compound, space group, case, functional, remark, calculated band gap [eV], expt.
Cs2ClBr, C2/m, +1.6% biaxial strain in the (001) plane, r2SCAN meta-GGA, -, 4.85, -
InS, P63/mmc, -, DFT-LDA, -, 0.74, "InS (orthorhombic, Pnnm): band gap 2.11 eV (single crystal, 10 K, optical absorption)"
CaZn3O4, Fmm2, I-4 order, GGA-PBEsol, doubtful: it relaxed to a cell whose proportions differ from the given one's by over 8%, 1.45, -
In2Se3, -, sheet, HSE06@PBE, -, 1.04, -
Al2Mg2Sr, Cm, -, GGA-PBE, -, 0.00, -
Ga4P3Sb, Amm2, fixed Ga4P3As cell, HSE06 hybrid DFT, -, 1.00, -
Al2NiRu, Cmmm, -, GGA-PBEsol, -, 0.00, -
Ag3NbSe4, P-43m, -, HSE06 hybrid DFT, -, 2.20, -
SnGeC14, P-4m2, -1% biaxial strain in the (001) plane, DFT-LDA, -, 1.96, -
B2CoMnNi2, Fmm2, -, r2SCAN meta-GGA, -, 0.00, -
As2Pt, Pa-3, -, HSE06 hybrid DFT, -, 0.69, band gap 0.5 eV
S4Se2Sn3, P3m1, under biaxial strain of +1.2% in the (0001) plane, HSE06@PBE, -, 1.51, -
Al5In3N8, P3m1, -, GGA-PBEsol, -, 0.39, -
PtSe4Zr, P2/m, under 6 GPa pressure, LAK, -, 0.00, -
AlGa2In3P6, P31m, -, vdW-DF-cx, -, 1.08, -
HISe2Y2, Pmm2, under biaxial strain of +3% in the (010) plane, GGA-PBEsol, doubtful: the gap is so narrow that the bands may be crossed or inverted, 0.14, -
Al3As4Ga, P-43m, "+4.5% biaxial strain in (111), no Poisson relaxation", HSE06 hybrid DFT, -, 1.24, "unstrained Ga0.25Al0.75As (alloy, F-43m): band gap 2.0 eV (300 K, indirect, Schottky barrier photoresponse)"
MgO3Zn2, P3m1, "P3m1 site ordering, fraction of unlike pairs = 17%", r2SCAN meta-GGA, -, 1.64, "MgO3Zn2 (alloy, P63mc): band gap 3.99 eV (film, optical transmission)"
alpha-AlLiO2, -, under biaxial strain of -1.2% in the (0001) plane, HSE06 hybrid DFT, -, 8.67, -
Zn4SSe2Te, Pmm2, -, PBE0@PBE, -, 2.78, -
Hf2N2Zr, R-3m, "+2.4% biaxial strain in (10-10), no Poisson relaxation", GGA-PBE, -, 0.00, -
pre-perovskite O3PbTi, -, -, GGA-PBE, -, 2.22, -
GeO4Sn, Cmmm, [100] axis strained uniaxially by +4.5%, GGA-PBEsol, -, 0.67, -
4H-C, -, -, HSE06@PBE, -, 5.67, "C (diamond, Fd-3m): band gap 5.5 eV (bulk)"